BaSnF4 [P4/nmm], (001) surface
functional: DD-RSH-CAM, as a correction to r2SCAN+rVV10
E_vac − E_CBM (DD-RSH-CAM): 1.35 eV
IP (DD-RSH-CAM, most stable surface): 7.33 eV

(0001)-oriented InSiSe3 surface [#162]
functional: DD-RSH-CAM, as a correction to r2SCAN+rVV10
E_vac − E_CBM (DD-RSH-CAM): 4.65 eV
IP (DD-RSH-CAM, most stable surface): 6.39 eV

(100)-oriented wurtzite-derived zinc silicon nitride surface
functional: DD-RSH-CAM, as a correction to r2SCAN+rVV10
E_vac − E_CBM (DD-RSH-CAM): 1.79 eV
IP (DD-RSH-CAM, most stable surface): 7.40 eV

(100)-oriented rock salt calcium monoselenide surface
functional: DD-RSH-CAM, as a correction to r2SCAN+rVV10
E_vac − E_CBM (DD-RSH-CAM): 1.90 eV
IP (DD-RSH-CAM, most stable surface): 5.50 eV
experiment: CaSe (Fm-3m): electron affinity 2.32 eV (temperature dependence of conductivity and thermionic emission)

cadmium phosphorus triselenide (Cd2P2Se6) [#148], (0001) slab
functional: DD-RSH-CAM, as a correction to r2SCAN+rVV10
E_vac − E_CBM (DD-RSH-CAM): 3.94 eV
IP (DD-RSH-CAM, most stable surface): 6.43 eV

CuPt-ordered GaAlAs2 [R3m], (01-18) surface
functional: DD-RSH-CAM, as a correction to r2SCAN+rVV10
E_vac − E_CBM (DD-RSH-CAM): 3.58 eV
IP (DD-RSH-CAM, most stable surface): 5.56 eV

(101)-oriented Ag4Bi2O5 surface [#52]
functional: DD-RSH-CAM, as a correction to r2SCAN
E_vac − E_CBM (DD-RSH-CAM): 2.56 eV
IP (DD-RSH-CAM, most stable surface): 6.17 eV

(010)-oriented AgMgInSe3 surface [#8]
functional: DD-RSH-CAM, as a correction to r2SCAN
E_vac − E_CBM (DD-RSH-CAM): 4.45 eV
IP (DD-RSH-CAM, most stable surface): 6.19 eV